| Compound | Symmetry | Case | Method | Remark | Result | experimental value |
|---|---|---|---|---|---|---|
| Ni2TiHfSi2 | R3m | - | DFT-PBEsol | - | lowest optical phonon at the zone centre (negative if imaginary) 135.0 cm⁻¹ | - |
| CdLiKSe2 | C2/m | - | DFT-PBEsol | - | static permittivity 10.6 | - |
| Co5Fe | Cmmm | - | HISS | - | calculated band gap 0.00 eV | - |
| NiTa5 | P63/mmc | - | DFT-r2SCAN | - | reflectance at 589 nm 59.78 %; refractive index at 589 nm 3.311; extinction coefficient at 589 nm 3.787; refractive index at 193 nm 1.955; extinction coefficient at 193 nm 2.737 | - |
| Sn2Ir | Fm-3m | - | rSCAN | - | volume 21.5 Å³/atom | volume 21.22 Å³/atom (diffraction) |
| HgZnRb2F6 | Fm-3m | - | PET-MAD-S 1.6 (machine-learned potential) | - | energy of formation -2.53 eV/atom | - |
| PdFe | Pm-3m | - | optB86b-vdW | not the ground state | density of states within about 0.2 eV of the Fermi level 1.456 states/eV per atom; mean Fermi velocity 2.748 10⁵ m/s; spin polarisation near the Fermi level -85.99 %; elastic constant C11 124.0 GPa; elastic constant C12 195.3 GPa; elastic constant C44 75.28 GPa | - |
| 2H-SiC | P63mc | started as wurtzite | DFT-PBEsol | - | energy relative to the P63mc structure 3.15 meV/atom | - |